Calculated properties

tetragonal lead titanate [P4mm], ε_[100] = -2.4%, uniaxial | GGA-PBEsol | average volume per atom 13.0 A^3/atom [measured: unstrained PbTiO3 (P4mm): volume = 12.63 Å³/atom (diffraction)]